First-principles data

* Mg₂Sc₆C (Fm3̄m), neutral vacancy on the Mg sublattice, simulation box of 36 atoms: HSEsol (remark: doubtful: the average over energy may be far from the value at the Fermi level itself, and can even change the other way) average DOS within approximately ±0.4 eV of the Fermi level 0.755 states/eV per atom
* KTaO₃(001) surface (C2/c), film 10.5 angstroms in thickness: GGA-PBEsol CBM depth below vacuum 2.46 eV
* MgZnO2 (P3m1), neutral O vacancy (site 4 of 6), 36-atom cell: PBE0@PBE calculated widest gap in the density of states around E_F 2.611 eV, calculated energy gap between occupied and unoccupied states 2.611 eV; vs observed: Mg0.5Zn0.5O (alloy): band gap 4.5 eV (film, metastable solid solution)
* W5Al6 (Cmmm): GGA-PBEsol volume per atom 15.0 Å³ per atom
* MnRhAs (P6₃mc): PET-OMat-S (machine-learned potential) (remark: without LO-TO splitting) ω_max(Γ) 236 cm-1
* TaPd₂(001) surface (I4/mmm), film 12.5 angstroms in thickness: r2SCAN+SOC average DOS within approximately ±0.2 eV of the Fermi level 0.617 states/eV per atom
* Sn₈Ge₂S₉Se (P1), neutral vacancy on the S sublattice (site 9 of 9), simulation box of 40 atoms: HSE calculated energy gap between occupied and unoccupied states 0.000 eV
* RuCo₄Si₅(101) surface (P4/mmm), film 11.1 angstroms in thickness: HSE (remark: doubtful) work function φ 4.70 eV
* HfV₂Ga₄(101) surface (I4/mmm), film 12.0 angstroms in thickness: vdW-DF3-opt1 calculated bandgap energy 0.00 eV; vs observed: bulk HfV2Ga4 (I4/mmm): band gap 0 eV (a metal, no gap)
* ZnInGe (P1̄): GGA-PBEsol volume per atom 19.6 Å³ per atom
* ScAuGa (P6̄2m), Zn replacing Ga, 11.1% Zn doping: GGA-PBEsol average DOS within approximately ±0.4 eV of the Fermi level 0.354 states/eV per atom
* MnZn2N3 (Cmc21), (100) surface, 9.4 Å film: HSE (remark: not the ground state) magnetic moment 0.33 Bohr magnetons per atom
* Hf₂MnB₂(101) surface (P4/mbm), film 7.3 angstroms in thickness: GGA-PBEsol average DOS within approximately ±0.2 eV of the Fermi level 0.611 states/eV per atom, spin polarisation near the Fermi level -14.47 %, largest local spin magnetic moment μ_spin 2.807 Bohr magnetons
* Ca₃Ga₂Ge₄ (C2/m): HSE calculated bandgap energy 0.00 eV
* Cd₇S₂Te₅ (R3m), Hg replacing Cd (site 6 of 7), on 1 of 21 sublattice sites: M08-SO calculated widest gap in the density of states around E_F 2.418 eV, calculated energy gap between occupied and unoccupied states 2.418 eV
* Bi₄As₂S₃ (P3̄m1), Ge replacing As, on 1 of 8 sublattice sites: r2SCAN+D3(BJ) a 4.097 Å, c-axis lattice parameter 16.16 Å, ⟨d_NN⟩ (dopant site, 6-fold coordination) 2.938 Å, relative change in mean atomic volume -0.639 %
* Ti₄GaC₂As(112̄0) surface (P6̄m2), film 7.7 angstroms in thickness: GGA-PBEsol average DOS within approximately ±0.2 eV of the Fermi level 0.624 states/eV per atom
* hexagonal GeSb4Te7 (P-3m1), Lu substituting for Sb (site 1 of 2), 1 in 12: r2SCAN+rVV10 (remark: doubtful) energy of substitution -3.29 eV
* YScCu₂O₄ (P3̄m1), Zn replacing Cu, on 1 of 8 sublattice sites: GGA-PBEsol total spin magnetic moment of the cell 0.930 Bohr magnetons, largest local spin magnetic moment μ_spin 0.096 Bohr magnetons
* Cr₂Hf₂C₃ (P1̄), Co replacing Cr, on 1 of 10 sublattice sites: BEEF-vdW (remark: doubtful: it includes the strain energy of another functional's geometry) energy of substitution 0.77 eV
* BeZn₄S₃Te₂ (R3m): r2SCANh calculated widest gap in the density of states around E_F 1.534 eV, calculated energy gap between occupied and unoccupied states 1.534 eV
* HgZn₄S₃Se₂(100) surface (Imm2), film 3.9 angstroms in thickness: PET-MAD-S 1.6+D3(BJ) (machine-learned potential) surface energy σ 0.48 J m⁻²
* Rb₂AgNbS₄(010) surface (Fddd), film 16.9 angstroms in thickness: r2SCAN+D3(BJ)-ATM CBM depth below vacuum 3.24 eV
* Y₃GeC (Pm3̄m): WC average DOS within approximately ±0.4 eV of the Fermi level 0.417 states/eV per atom
* ZnInAlTe₄ (I4̄), Hf replacing In, on 1 of 5 sublattice sites: r²SCAN total spin magnetic moment of the cell 1 Bohr magnetons, largest local spin magnetic moment μ_spin 0.517 Bohr magnetons
* K₃AgAu₂As₂ (C2/m): LAK volume per atom 29.4 Å³ per atom
* Ba₂SrSn₂Sb₄ (C2/m), Si replacing Sb (7-fold site), on 1 of 16 sublattice sites: r²SCAN average DOS within approximately ±0.4 eV of the Fermi level 0.238 states/eV per atom
* Sn3Ge5Se5Te3 (Pm), neutral Ge vacancy (site 2 of 5), 32-atom cell, from the pure elements: DFT-LDA (remark: doubtful: it includes the strain energy of another functional's geometry) formation enthalpy 0.80 eV
* CoGe₂, (100) slab, ≈7-Å-thick layer: HSE average DOS within approximately ±0.2 eV of the Fermi level 0.415 states/eV per atom
* SrB2C2 (I4/mcm), (100) surface, 10.8 Å film: HISS CBM depth below vacuum 2.94 eV
* NiPt (P2/m), neutral Pt antisite on the Ni site (next to 6 Ni and 6 Pt), simulation box of 36 atoms: GGA-PBEsol mean radial shift ⟨Δr⟩ of the defect's first neighbours (negative if inward) 0.039 Å, maximum host-atom displacement 0.057 Å
* In2HfCl2Br4 (C2/m), (001) surface, 6.0 Å film: vdW-DF-cx calculated bandgap energy 2.86 eV